Computed values

Within GW (G0W0 from r2SCAN), trigonal Cs₂NiTeO₆ in P3̄m1, No. 164 (P = 16 GPa) is found to have a calculated minimum direct band gap of 4.075 eV.
trigonal Ba₂PbTe₃ in P3̄m1, No. 164 (+2% biaxial strain in (0001), no Poisson relaxation) was studied in PBE0-1/3, where its calculated minimum direct band gap equals 3.242 eV.
Pb4SnSe3Te2 in R-3m was studied in PBE0, where its calculated minimum direct band gap equals 1.253 eV.
Within HSE06+D3, monoclinic C₆H₄BrNO in P2₁, No. 4 (P = 4 GPa) is found to have a calculated minimum direct band gap of 2.481 eV.
monoclinic Ga₂S₃ in Cc, No. 9 was studied in r2SCAN0, where its calculated minimum direct band gap equals 3.958 eV. In the lab, Ga2S3 (Cc) shows a band gap of 2.8 eV.
orthorhombic ordered Mg₀.₄Zn₀.₆S in Imm2, No. 44 (under uniaxial strain of +1% in the [010] direction) was studied in hybrid DFT (HSE06), where its calculated minimum direct band gap equals 3.646 eV, its strain-induced change in total energy equals 0.426 meV/atom and its σ_uniaxial (tensile > 0) equals 0.749 GPa.
Within hybrid DFT (HSE06), LaCoO3 in P4/mbm is found to have a calculated minimum direct band gap of 2.589 eV and a largest on-site spin moment of 0.028 μB. In the lab, LaCoO3 (perovskite, R-3c) shows a band gap of 0.5 eV (low-spin state, t2g to eg gap).
Within sX-LDA, tetragonal Hg₂Mg₃S₄Se in I4̄m2, No. 119 is found to have a calculated minimum direct band gap of 1.944 eV.
orthorhombic Na₂Pt₃O₄ in Immm, No. 71 (in the unit cell of Na₂Pd₃O₄) was studied in DFT (PBEsol), where its calculated minimum direct band gap equals 0.416 eV.
Within DSH, triclinic C₄H₅N₃O₅ in P1̄, No. 2 is found to have a calculated minimum direct band gap of 5.606 eV.
trigonal YZrTaO₆ in P3̄1c, No. 163 was studied in DFT (PBEsol), where its calculated minimum direct band gap equals 4.032 eV.
tetragonal BeCd₃S₄ in I4̄2m, No. 121 (under uniaxial strain of +2% in the [110] direction) was studied in DFT-LDA, where its calculated minimum direct band gap equals 1.381 eV.
Within DFT (r2SCAN), zinc-blende MgTe (under uniaxial strain of -3% in the [111] direction) is found to have a calculated minimum direct band gap of 2.978 eV. In the lab, unstrained MgTe (F-43m) shows a band gap of 3.5 eV (quoted in the Experimental column of Table 1).
wolframite-type InTaO₄ was studied in GLLB-SC, where its calculated minimum direct band gap equals 6.415 eV.
monoclinic C₁₀H₉BrClNO₂ in P2₁, No. 4 (P = 4 GPa) was studied in r2SCANh, where its calculated minimum direct band gap equals 4.635 eV.
triclinic BaSrY₂O₅ in P1̄, No. 2 (+1.5% biaxial strain parallel to (001)) was studied in DFT (PBEsol), where its calculated minimum direct band gap equals 3.275 eV.
Within r2SCAN+SOC, trigonal NiPtO₄ in P3̄m1, No. 164 (under uniaxial strain of -2% in the [0001] direction) is found to have a calculated minimum direct band gap of 0.666 eV.
Within DD-RSH-CAM, CO2 in Pbcn (at 2 GPa) is found to have a calculated minimum direct band gap of 12.17 eV.
TaCl3Br in C2/m was studied in TASK, where its calculated minimum direct band gap equals 1.798 eV.
Within hybrid DFT (HSE06), trigonal RbLiMoO₄ in P31c, No. 159 (-0.5% biaxial strain parallel to (0001)) is found to have a calculated minimum direct band gap of 6.280 eV, a strain-induced change in total energy of 0.262 meV/atom and a mean in-plane stress (negative in compression) of -0.233 GPa.
Within vdW-DF-cx, n-butane (C₄H₁₀) (P = 4 GPa) is found to have a calculated minimum direct band gap of 7.727 eV.
Within r2SCANh, Rb4BeAsP in R3m (on the lattice of Cs4BeAsP) is found to have a calculated minimum direct band gap of 1.389 eV.
Within DD-RSH-CAM, Kr in Fm-3m is found to have a calculated minimum direct band gap of 12.54 eV. In experiments on Kr (solid, Fm-3m), the band gap is 11.6 eV (single crystal).
Within DD-RSH-CAM, C8H10ClN3O in P-1 (at 0.5 GPa) is found to have a calculated minimum direct band gap of 5.260 eV.
Sr2LaNbO6 in C2/m (on the lattice of Ba2LaNbO6) was studied in hybrid DFT (HSE06), where its calculated minimum direct band gap equals 4.685 eV.
Within N12-SX, orthorhombic Lu₂Al₃P₃S₃ in Pmm2, No. 25 is found to have a calculated minimum direct band gap of 2.689 eV.
Within HSEsol, trigonal Ga₂P₂SnO₈ in P3̄, No. 147 is found to have a calculated minimum direct band gap of 4.634 eV.
Within hybrid DFT (HSE06), monoclinic SrCaLa₂Ag₂Te₆ in Pm, No. 6 is found to have a calculated minimum direct band gap of 1.535 eV.
monoclinic SnZnO₂ in P2₁/m, No. 11 (P = 5 GPa) was studied in HSE06@PBE (remark: doubtful), where its calculated minimum direct band gap equals 1.869 eV.
trigonal HgTe in P3₂21, No. 154 (under uniaxial strain of -3.6% in the [0001] direction) was studied in WC, where its calculated minimum direct band gap equals 0.714 eV. Experiment gives unstrained HgTe (F-43m) a band gap of 0.0 eV (300 K).
Within hybrid DFT (HSE06), orthorhombic Cs₃TaO₄ in Imm2, No. 44 is found to have a calculated minimum direct band gap of 4.688 eV.
Within GW (G0W0 from PBE), wurtzite CdS (+2% biaxial strain parallel to (101̄0)) is found to have a calculated minimum direct band gap of 1.865 eV. Experiment gives unstrained CdS (wurtzite, P63mc) a band gap of 2.5 eV.